- monoclinic La2BC in No. 12: r2SCAN meta-GGA bulk modulus B0 39 GPa
- rhombohedral Sn8Mg7GeF48 in No. 148: r2SCAN meta-GGA bulk modulus B0 21 GPa
- cubic ZrCu2Zn intermetallic in No. 225: r2SCAN meta-GGA bulk modulus B0 137 GPa
- tetragonal Mg2AsBr in No. 122: r2SCAN meta-GGA bulk modulus B0 34 GPa
- rhombohedral silver zinc aluminum oxide (Ag8ZnAl7O16) in No. 166: r2SCAN meta-GGA bulk modulus B0 170 GPa
- TlTiSbO6 in P312: r2SCAN+rVV10 bulk modulus B0 159 GPa
- monoclinic Zn4RbSbTe3O16 in No. 10: DFT (PBEsol) bulk modulus B0 90 GPa
- Hf5Ti2Sn2N6 in P-6m2: r2SCAN meta-GGA bulk modulus B0 185 GPa
- tetragonal barium cadmium tungsten nitride (BaCd2WN4) in No. 121: r2SCAN meta-GGA bulk modulus B0 99 GPa
- cubic Rh4ZrSc3SbTe3 in No. 215: r2SCAN meta-GGA bulk modulus B0 126 GPa
- CaSc2O4 in Cmcm: r2SCAN meta-GGA bulk modulus B0 162 GPa
- ThRh3 in Pm-3m: r2SCAN meta-GGA bulk modulus B0 184 GPa
- rhombohedral Al2MgGeO6 in No. 146: r2SCAN meta-GGA bulk modulus B0 227 GPa
- triclinic WCuO4 in No. 2: r2SCAN+U+rVV10 bulk modulus B0 135 GPa [measured: bulk modulus 139 GPa (triclinic cuproscheelite, high-pressure powder x-ray diffraction)]
- cubic TiTc2Al intermetallic in No. 225: r2SCAN meta-GGA bulk modulus B0 209 GPa
- hexagonal silver tantalum sulfide (AgTa7S14) in No. 176: r2SCAN meta-GGA bulk modulus B0 47 GPa
- Zr9N10 in P63/mmc: r2SCAN meta-GGA bulk modulus B0 236 GPa
- NaLiAl3SbTe4 in Pm: r2SCAN+rVV10 bulk modulus B0 33 GPa
- cubic CoRhGa2 intermetallic in No. 225, no spin: r2SCAN meta-GGA bulk modulus B0 206 GPa
- Co2IrPt2 in I4/mmm: r2SCAN meta-GGA bulk modulus B0 255 GPa
- orthorhombic SnScS2Br in No. 62: r2SCAN+rVV10 bulk modulus B0 29 GPa
- tetragonal AgLaPoO in No. 129: r2SCAN meta-GGA bulk modulus B0 63 GPa
- Hf5O9S in P21/c: r2SCAN meta-GGA bulk modulus B0 186 GPa
- monoclinic indium tin bismuth telluride (In4SnBi2Te) in No. 8: r2SCAN+rVV10 bulk modulus B0 42 GPa
- Sr3Ir8Ge7Si in Amm2: r2SCAN meta-GGA bulk modulus B0 108 GPa
- YScO3 in P63cm: r2SCAN meta-GGA bulk modulus B0 162 GPa
- tetragonal Hf2TiOs2Pd2 intermetallic in No. 139: r2SCAN meta-GGA bulk modulus B0 209 GPa
- SrZn4Se5 in P213: r2SCAN meta-GGA bulk modulus B0 50 GPa
- monoclinic molybdenum nitride (Mo5N8) in No. 10: r2SCAN meta-GGA bulk modulus B0 294 GPa
- HfZn in Pm-3m: r2SCAN meta-GGA bulk modulus B0 126 GPa
- Zn2Ti3O8 in P63mc: r2SCAN+rVV10 bulk modulus B0 169 GPa
- monoclinic yttrium telluride (Y2Te3) in No. 12: r2SCAN+D4 bulk modulus B0 26 GPa